Compound, Space group, experiment, Functional, Volume [Å³/atom]
monoclinic calcium telluride CaTe3, No. 11, -, optB86b-vdW, 31
triclinic SrGa2SiS6, No. 1, -, r2SCAN+rVV10, 22
triclinic RbHTeO3, No. 1, -, r²SCAN, 18
cotunnite-type strontium hydride, No. 62, "volume 14.93 Å³/atom (293 K, diffraction)", optB86b-vdW, 15